## K2Li2ThO4 (space group C2/m), -2.25% biaxial strain in the (001) plane, other dimensions held
DFT-PBEsol results
mean nearest-neighbor separation: 2.149 Å
shortest Li–neighbor distance in the first coordination shell: 1.896 Å
longest Li–neighbour distance in the first coordination sphere: 2.089 Å

## AlN (space group P42/mnm), +2% biaxial strain in the (110) plane
PET-MAD-S 1.6+D3(BJ) (machine-learned potential) results
total energy per atom referenced to zero strain: 11.14 meV atom⁻¹
average of the two in-plane principal stresses (tension taken as positive): 8.143 GPa

## rhombohedral In5N3P2 (space group R3m, no. 160)
DFT-PBEsol results
formation energy: 0.08 eV atom⁻¹

## monoclinic Ga3In3P4Sb2 (space group Cm, no. 8)
optB88-vdW results
remark: doubtful: it includes the strain energy of another functional's geometry
formation energy: -0.18 eV atom⁻¹

## Hg5BeSe2Te4 (space group P3m1)
MACE-MPA-0 (machine-learned potential) results
bulk modulus K: 39 GPa

## trigonal C3HfVW (space group P-3m1, no. 164)
DFT (LDA) results
density of states within about 0.4 eV of the Fermi energy: 0.412 states/eV per atom

## SiSe2 (space group Ibam)
GW (G₀W₀@HSE06) results
computed Eg: 3.81 eV
measured: SiSe2 (phase not stated): band gap 2.4 eV

## hexagonal MgPbS2 (space group P63mc, no. 186)
r²SCAN+rVV10+SOC results
orientationally averaged effective hole mass (harmonic average): 0.886 m_e

## ZrPtSn (space group F-43m)
DFT (r2SCAN) results
formation energy: -1.16 eV atom⁻¹

## monoclinic SeTeV (space group P2/m, no. 10)
DFT (r2SCAN) results
density of states within about 0.4 eV of the Fermi energy: 0.566 states/eV per atom
spin polarization ratio near the Fermi energy: 70.04 %
max. atomic spin moment ms: 1.476 Bohr magnetons

## SrPd2As2 (space group Fmmm)
PET-OMAD-S (machine-learned potential) results
Hill-averaged shear modulus GH: 33.15 GPa
Young's modulus (Voigt–Reuss–Hill average): 88.04 GPa
Poisson's ratio (Voigt–Reuss–Hill average): 0.328
aggregate compressional wave velocity VP: 4.105 km/s
transverse sound velocity vt of the polycrystalline aggregate: 2.078 km/s
Debye temperature (elastic): 257.7 K
measured: SrPd2As2 (ThCr2Si2-type, collapsed tetragonal, I4/mmm): Debye temperature 298 K (single crystal, calorimetric, low-temperature heat capacity)

## monoclinic ORa2Rb2S2 (space group Cm, no. 8)
hybrid DFT (HSE06) results
mean O–neighbor distance (6 nearest neighbors): 3.017 Å
mean S–neighbor distance (6 nearest neighbors): 3.242 Å

## rhombohedral CdLuOP (space group R-3m, no. 166)
TASK results
computed lowest direct band-gap energy E_dir: 1.642 eV

## orthorhombic C4HfWZr2 (space group Pmmm, no. 47)
PET-OMat-S (machine-learned potential) results
bulk modulus K: 250 GPa

## trigonal Ag2P4Sn2Sr3 (space group P-3m1, no. 164)
hybrid DFT (HSE06) results
formation energy: -0.52 eV atom⁻¹

## half-Heusler GePdTi, +1.5% biaxial strain in the (110) plane
DFT-PBEsol results
V/N: 17.3 Å³/atom
measured: unstrained GePdTi (P-62m): volume 15.52 Å³/atom (293 K, diffraction)

## V (space group Im-3m), -1.5% uniaxial strain along [111]
DFT-PBEsol results
V/N: 12.9 Å³/atom
measured: unstrained V (Im-3m): volume 13.83 Å³/atom (diffraction)

## tetragonal HfN2STi (space group I4mm, no. 107), +1% biaxial strain in the (001) plane, other dimensions held
DFT (LDA) results
remark: without LO-TO splitting
highest Γ-point phonon frequency: 665 cm^-1

## tetragonal Hf3Nb5Ru4 (space group I4/mmm, no. 139)
DFT (r2SCAN) results
V/N: 17.3 Å³/atom

## orthorhombic Be3HgS2Se2 (space group Pmm2, no. 25), +1.6% biaxial strain in the (001) plane
DFT (r2SCAN) results
V/N: 18.6 Å³/atom

## monoclinic CsH2P (space group Cm, no. 8)
DFT (r2SCAN) results
min. optical phonon freq. at Γ (imag. as negative): 64.11 cm^-1
average electronic part of the relative permittivity: 3.517
mean long-wavelength refractive index: 1.875

## monoclinic Ag3AlGa2Se6 (space group C2, no. 5)
DFT-PBEsol results
transverse sound velocity vt of the polycrystalline aggregate: 1.812 km/s
Debye temperature (elastic): 210.1 K

## rhombohedral BaO3Sb (space group R-3, no. 148), -0.75% biaxial strain in the (11-20) plane
hybrid DFT (HSE06) results
computed Eg: 1.64 eV
measured: unstrained BaO3Sb (breathing-distorted cubic perovskite, Fm-3m): smallest direct gap 2.54 eV (powder, 300 K, diffuse reflectance spectroscopy)

## monoclinic AgCNO (space group P21/m, no. 11)
rVV10 results
formation energy: -0.33 eV atom⁻¹
measured: formation enthalpy -88.3 kJ/mol (298.15 K)

## hexagonal CuLaSb (space group P-6m2, no. 187), on the lattice of LaPtSb
BEEF-vdW results
computed Eg: 0.00 eV

## tetragonal AsLaO4 (space group I41/amd, no. 141)
DFT (r2SCAN) results
V/N: 15.0 Å³/atom

## trigonal AgAlS2 (space group P3m1, no. 156), -1.5% biaxial strain in the (0001) plane
WC results
V/N: 17.6 Å³/atom
measured: unstrained AgAlS2 (P3m1): volume 18.14 Å³/atom (diffraction)

## rhombohedral AlInN2 (space group R3m, no. 160), +3% biaxial strain in the (10-10) plane, other dimensions held
DFT-PBEsol results
total energy per atom referenced to zero strain: 26.18 meV atom⁻¹
average of the two in-plane principal stresses (tension taken as positive): 10.52 GPa

## tetragonal AlB3N4 (space group P-4m2, no. 115), at 6 GPa
TASK results
computed Eg: 4.50 eV

## trigonal CsF6LiSn (space group P312, no. 149), on the lattice of CsLiTiF6
DFT-PBEsol results
static εr: 5.2

## orthorhombic LaNiO3 (space group Imma, no. 74)
DFT (LDA) results
density of states within about 0.4 eV of the Fermi energy: 0.483 states/eV per atom

## tetragonal Ag2Pt2Zn (space group I4/mmm, no. 139)
hybrid DFT (HSE06) results
formation energy: -0.32 eV atom⁻¹